Simulation summary

With r²SCAN+rVV10, we obtain for K3Bi2I6Br3 [P21/c] a volume of 39.8 Å³/atom. With r²SCAN+rVV10, we obtain for Hg8Pb [I4/mmm] a density of 13.50 g/cm³, a cohesive energy of 1.00 eV/atom and a states at Fermi level of 0.31 per eV per atom. With r²SCAN+rVV10, we obtain for CuSn2Sb3 [Cc] an elongation of the equilibrium shape of 1.04, a flatness of the equilibrium shape of 1.018, a share of the equilibrium shape on its main form of face of 17 %, a mean surface energy of the equilibrium shape of 0.64 J/m², a formation energy of a 5 nm particle of 0.185 eV per atom and a sphericity of the equilibrium shape of 0.95. With hybrid DFT (HSE06), we obtain for PrTi6Sb7O24 [No. 1] (remark: without spin-orbit coupling) a complexity factor of the electrons in HSE06 of 1, an electron mass in HSE06, in the lightest direction of 1.56 mₑ, a least vertical distance from the electrons' band to the next, near its edge, in HSE06 of 0.05 eV, an assured complexity factor of the electrons in HSE06 of 1, an assured density-of-states mass of the electrons in HSE06 of 2.47 mₑ and a least vertical distance from the electrons' band to the next, near its edge, in HSE06, up to 5 eV of 0.05 eV. Calculations on CaMn2Ge2 [No. 139] with DFT (r2SCAN) yield a volume of 18.9 Å³/atom. In the lab, CaMn2Ge2 (I4/mmm) shows a volume of 18.92 Å³/atom (diffraction). With DFT (r2SCAN), we obtain for Ru5Ir7 [No. 8] a shear modulus of 243 GPa and a Young's modulus of 595 GPa. Calculations on NpSe2Br2 [P-1] with r²SCAN+rVV10 yield a net magnetic moment of 0.00 μB/atom. With DFT (r2SCAN), we obtain for ZrPd8 [I4/mmm] a formation energy of -0.44 eV/atom.